- CoRhNi<sub>4</sub>Zn<sub>2</sub>C<sub>2</sub> (I4/mmm, tetragonal): PET-OMat-S (machine-learned potential) formation energy -0.1 eV per atom
- MgCr<sub>2</sub>Cl<sub>6</sub> (C2/m, monoclinic): r2SCAN+rVV10 magnetic moment per atom 0.9 Bohr magnetons per atom
- Ta3Nb2C5 (Immm): PBEsol calculated energy band gap 0.0 eV
- RbMg4Sb3 (P4/mmm): PET-OMAD-S+D3(BJ) (machine-learned potential) V/N 28 Å³ per atom
- BaMn2NP (Cmcm), at 10 GPa: PBEsol (remark: not the ground state) unit-cell parameter a 4.010 angstrom, lattice constant b 10.40 angstrom, c 6.503 angstrom, theoretical density 7.157 g cm⁻³, mean nearest-neighbour distance 2.063 angstrom, shortest N–neighbor distance in the first coordination shell 1.784 angstrom
- CrIr7 (Fm-3m): PET-OMat-S (machine-learned potential) (remark: without LO-TO splitting) top zone-centre optical mode 200 cm-1
- Be<sub>4</sub>Mg<sub>2</sub>SeTe<sub>5</sub> (Cm, monoclinic), pressure: 3 GPa: r²SCAN maximum distance from Te to its first-shell neighbors 2.725 angstrom, relative volume change -5.029 %
- Rb<sub>2</sub>GeBr<sub>2</sub>I<sub>2</sub> (I4/mmm, tetragonal), +2% (001) biaxial strain, out-of-plane dimension fixed: vdW-DF2 calculated energy band gap 1.5 eV
- Ta<sub>4</sub>C<sub>3</sub>P (R-3m, rhombohedral): r²SCAN mean density of states in a window of roughly ±0.2 eV centred on E<sub>F</sub> 0.367 states/eV per atom
- MnFe<sub>8</sub>Pt<sub>3</sub> (P2/m, monoclinic): r²SCAN (remark: not the ground state; doubtful: it relaxed to a cell whose proportions differ from the given one's by over 8%) mean density of states in a window of roughly ±0.4 eV centred on E<sub>F</sub> 0.621 states/eV per atom, spin polarization ratio near the Fermi energy -58.27 %, G<sub>H</sub> 50.11 GPa, E<sub>VRH</sub> 137.3 GPa, maximum spin magnetic moment on a single atom 3.806 μB, ν<sub>H</sub> 0.370
- BaPtNiAl<sub>5</sub> (Imm2, orthorhombic): BEEF-vdW calculated energy band gap 0.0 eV
- Ge5S6 (C2/m): PBEsol mean bond length between the Ge site and its 6 nearest neighbours 2.591 angstrom
- Rb<sub>2</sub>AlF<sub>6</sub> (P-3m1, trigonal), pressure: 15 GPa: BEEF-vdW mean density of states in a window of roughly ±0.2 eV centred on E<sub>F</sub> 1.598 states/eV per atom
- alpha-tin monoxide (P4/nmm, tetragonal), +2.4% [110] uniaxial strain, lateral dimensions fixed: r2SCAN+D3(BJ) mean nearest-neighbour distance 2.229 angstrom, shortest O–neighbor distance in the first coordination shell 2.229 angstrom, maximum distance from O to its first-shell neighbors 2.229 angstrom
- FrRb<sub>2</sub>Ag<sub>3</sub>Sb<sub>2</sub> (R-3m, rhombohedral): r²SCAN Debye temperature from elastic constants 132.4 K
- Sc<sub>2</sub>BiSb (P-6m2, hexagonal): r2SCAN-L (remark: doubtful: it includes the strain energy of another functional's geometry) formation energy -0.9 eV per atom
- hexagonal zinc selenide, +3% [11-20] uniaxial strain, lateral dimensions fixed: GLLB-SC conduction-band effective mass 0.11 m_0; vs lab value: unstrained ZnSe (F-43m): electron mass = 0.16 m_e (298 K, density-of-states)
- brannerite-type ZnV2O6 (C2/m), +3% biaxial strain in the (010) plane, other dimensions held: HSE06 calculated energy band gap 3.8 eV; vs lab value: unstrained ZnV2O6 (C2/m): band gap = 2.09 eV (powder, diffuse reflectance)
- potassium tetrachloroplumbate(II) (K<sub>2</sub>PbCl<sub>4</sub>) (C2/m, monoclinic), constrained to the Rb<sub>2</sub>PbCl<sub>4</sub> lattice: HSE06 calculated direct band gap 4.346 eV
- AgCu<sub>2</sub>PSe<sub>4</sub> (P-42m, tetragonal), constrained to the AgCu<sub>2</sub>VSe<sub>4</sub> lattice: PBEsol mean density of states in a window of roughly ±0.2 eV centred on E<sub>F</sub> 0.836 states/eV per atom
- C<sub>6</sub>H<sub>6</sub>N<sub>2</sub>OTe<sub>2</sub> (P2<sub>1</sub>, monoclinic): rVV10 (remark: doubtful) conduction-band effective mass 6.26 m_0
- 1T-silicon ditelluride: HSE06+D3(BJ) (remark: doubtful: the k-mesh, or the interpolation on it, may be too coarse) mean density of states in a window of roughly ±0.2 eV centred on E<sub>F</sub> 0.314 states/eV per atom
- HfRuGe (Pnma, orthorhombic), (100) plane strained biaxially by +1%: PBEsol mean density of states in a window of roughly ±0.4 eV centred on E<sub>F</sub> 0.445 states/eV per atom, strain energy 3.518 meV atom⁻¹, mean in-plane stress σ<sub>∥</sub> (positive = tensile) 3.513 GPa
- Co<sub>2</sub>NiAg<sub>3</sub> (P3m1, trigonal): PBEsol theoretical density 10.10 g cm⁻³, mean nearest-neighbour distance 2.582 angstrom, unit-cell parameter a 2.681 angstrom, c 13.21 angstrom, mean bond length between the Ag site and its 12 nearest neighbours 2.733 angstrom
- Ba<sub>2</sub>SrBr<sub>6</sub> (P-62m, hexagonal): PBEsol (remark: without LO-TO splitting) top zone-centre optical mode 144 cm-1
- CsLiHg<sub>4</sub>Bi<sub>2</sub> (P3m1, trigonal), constrained to the CsNa<sub>4</sub>LiBi<sub>2</sub> lattice: HSE06 calculated energy band gap 0.0 eV
- AgCu<sub>2</sub>F<sub>4</sub> (P-42m, tetragonal), pressure: 1 GPa: r²SCAN reflectance at 589 nm 3.369 %, index of refraction at 589 nm 1.381, extinction coefficient at 589 nm 0.218, index of refraction at 193 nm 1.564, extinction coefficient at 193 nm 0.285
- MnIr<sub>2</sub>Zn (P4/mmm, tetragonal): PBEsol+SOC (remark: not the ground state) calculated energy band gap 0.0 eV
- CaHfSe<sub>3</sub> (Amm2, orthorhombic): WC (remark: doubtful: it includes the strain energy of another functional's geometry) formation energy -1.4 eV per atom
- InGa<sub>3</sub>Al<sub>4</sub>N<sub>8</sub> (P3m1, trigonal): EV93 hole effective mass (harmonic mean over directions) 0.855 m_0
- Au<sub>3</sub>Cu<sub>3</sub>Sn<sub>2</sub> (Pmmm, orthorhombic): rev-vdW-DF2 (remark: doubtful: it includes the strain energy of another functional's geometry) formation energy 0.0 eV per atom
- Fe3Co4Sn2 (P-3m1): PBEsol+SOC magnetic moment per atom 1.5 Bohr magnetons per atom